CrFeP2 [Pmc21] was studied in DFT (r2SCAN), where its formation energy equals -0.5 eV per atom.

Ca4GeSbF [I4mm] was studied in DFT (r2SCAN), where its density equals 3.47 g/cm³, its energy above competing phases equals 45 meV/atom and its cohesive energy equals 3.86 eV/atom.

Within our DFT code (PBE), AlP on SiGe3 at −1.2% strain, cation first, with As–Zn pairs (remark: positive if it keeps its carrier in the second material) is found to have a valence band offset of 0.932 eV and a conduction band offset of 0.331 eV.

H_i in ScNdTe3 [Cmcm] was studied in DFT-LDA (remark: 4f moments left out), where its binding energy of one added H atom equals -0.70 eV, its volume that one added H atom takes up equals 2.6 Å³ and its change of the cell's net moment with one H atom added equals 0.00 μB.

MOF-74(Mg) with 2 out of 6 Mg atoms replaced by Mn and Cl on the aromatic rings was studied in r2SCAN-D4, where its binding of PH3 equals 73.2 kJ/mol, its density equals 1.24 g/cm³ and its largest sphere that passes equals 8.5 Å.

Within DFT (r2SCAN), Li4BrCl3 [P-43m] is found to have a density of 2.06 g/cm³ and an energy above competing phases of 9 meV/atom.

Within DFT (r2SCAN), the (111) surface plane of B2 PtSc is found to have a surface energy of 1.5 J/m².

CeTa3 [Pm-3m] was studied in DFT (PBE), where its magnetic moment equals 0.0 μB per atom.

Ru3Pt/Ir(111), 100 °C, 1000 Pa was studied in VASP (RPBE) (remark: counted from water less hydrogen), where its energy of adsorbed O equals -0.12 eV.

Within r2SCAN+rVV10, ZnIn2S4 [I-4] is found to have a volume of 24 Å³ per atom. In experiments on ZnIn2S4 (R3m), the volume is 22.65 Å³/atom (diffraction).

Sn incorporated in Si(001) under Cl exposure with Δμ(Cl) = −0.55 eV was studied in our DFT code (LDA), where its surface energy equals 0.907 J/m², its mean surface stress equals 0.486 N/m, its distance to a phase boundary equals 0.47 eV and its segregation energy equals -0.0952 eV.

Within DFT (r2SCAN), ordered Na0.5Li0.5Cl [R-3m] is found to have a formation energy of -2.1 eV per atom.

InPdCl7 [C2/m] was studied in r2SCAN+rVV10, where its formation energy equals -0.9 eV per atom.

Within VASP (RPBE), Pd/Ru(0001), 90 °C is found to have a lowest exchange energy with the second layer of 1.00 eV, a desorption temperature of 329 K and a CO coverage of 0.26 ML.

Within DFT (r2SCAN), Cs3IrF6 [P-1] is found to have a calculated band gap of 2.8 eV.

Within r2SCAN+rVV10, half-Heusler BiAuYb is found to have a formation energy of -0.8 eV per atom.